Benchmark for Eu2Zn2As3 (C2/m)

Volume
- calculated, PBE+U: 23.91 Å³/atom
- calculated, r²SCAN: 22.78 Å³/atom
- calculated, PBE: 23.02 Å³/atom
- calculated, r²SCAN+rVV10: 22.37 Å³/atom
- expt.: 23.24 Å³/atom (173 K, diffraction)